Mg4ZnO5 [I4/m] was studied in hybrid DFT (HSE06), where its computed direct band gap equals 5.697 eV.
Sc4HfTiIr6 [C2/m, no. 12] was studied in AM05 (remark: doubtful: it includes the strain energy of another functional's geometry), where its enthalpy of formation equals -0.91 eV per atom.
SrMg2TeO6 [R-3] (at 7.5 GPa) was studied in hybrid DFT (HSE06), where its computed band-gap energy equals 5.37 eV.
Within PET-MAD-S 1.6 (machine-learned potential), MoCuAl4 [R-3m, no. 166] is found to have a volume per atom of 16.8 Å3/atom.
Within hybrid DFT (HSE06), SrSnCl6 [Fm-3m, no. 225] is found to have a computed direct band gap of 3.524 eV.
Within DFT (r2SCAN), LiAlI4 [I-4] (-1% biaxial strain in the (100) plane) is found to have a min. optical phonon freq. at Γ (imag. as negative) of 30.86 1/cm.
Within hybrid DFT (HSE06), Co4SnSi7 [P-43m] is found to have a D(E) averaged from about 0.4 eV below to about 0.4 eV above EF of 0.247 states/eV per atom.
Within PBEsol+D3, CaF2 [Pnma] is found to have a volume per atom of 11.9 Å3/atom. Experiment gives CaF2 (Fm-3m) a volume of 13.50 Å³/atom (100 K, diffraction).
Within OFR2, Nb6PtGa [Pm-3] (on the lattice of Mo6PtGa) is found to have a D(E) averaged from about 0.2 eV below to about 0.2 eV above EF of 1.394 states/eV per atom.
Within DFT-PBEsol, CsCu [Pm-3m, no. 221] (remark: without LO-TO splitting) is found to have a highest phonon wavenumber at q = 0 (without LO–TO splitting) of 74 1/cm.
Within hybrid DFT (HSE06), ZrAlGa2 [P4/mmm, no. 123] is found to have a D(E) averaged from about 0.2 eV below to about 0.2 eV above EF of 0.416 states/eV per atom and a mean Fermi speed of 7.786 10⁵ m/s.
Within PET-OMat-S (machine-learned potential), Y2GaSi2 [P4/mbm, no. 127] (remark: without LO-TO splitting) is found to have a highest phonon wavenumber at q = 0 (without LO–TO splitting) of 407 1/cm.
HfTiMnAu [P4mm, no. 99] (on the lattice of HfTiMnNi) was studied in DFT-PBEsol, where its D(E) averaged from about 0.2 eV below to about 0.2 eV above EF equals 0.747 states/eV per atom and its mean Fermi speed equals 3.627 10⁵ m/s.
Ta2CrMn2Co [C2/m, no. 12] was studied in hybrid DFT (HSE06), where its enthalpy of formation equals 0.75 eV per atom.
Within DFT-PBEsol, NiAl2 [P-62m, no. 189] is found to have an enthalpy of formation of -0.45 eV per atom.
Within GFN1-xTB (tight binding), B4P3Sb [Amm2, no. 38] (+1.5% uniaxial strain along [100]) is found to have a volume per atom of 13.2 Å3/atom.
delta-molybdenum mononitride [P63mc, no. 186] was studied in MACE-MPA-0 (machine-learned potential), where its volume per atom equals 9.9 Å3/atom. Experimentally, it has a volume of 10.01 Å³/atom (diffraction).
Within DFT (LDA), Ti5Pd [Cmmm] is found to have a D(E) averaged from about 0.2 eV below to about 0.2 eV above EF of 1.376 states/eV per atom.
Within hybrid DFT (HSE06), Pt4SeS3 [I-42m, no. 121] is found to have a computed band-gap energy of 1.56 eV.
LaAuOSe [P4/nmm] was studied in DFT-PBEsol, where its harmonic average of the effective mass of holes over crystal directions equals 0.292 m0.
Within hybrid DFT (HSE06), L12 trinickel aluminide (+1.2% biaxial strain in the (110) plane) is found to have a net magnetization of 0.31 Bohr magnetons per atom. Experimentally, unstrained Ni3Al (L12, Pm-3m) has a saturation moment per atom of 0.0575 μB.
Ca2AuSb [Fm-3m, no. 225] was studied in DFT (LDA), where its enthalpy of formation equals -0.96 eV per atom.
InGaTe2 [P4/mmm, no. 123] (at 3 GPa) was studied in AM05, where its volume per atom equals 25.7 Å3/atom.
KLaSi2O6 [Fm-3m, no. 225] was studied in BEEF-vdW, where its enthalpy of formation equals -2.59 eV per atom.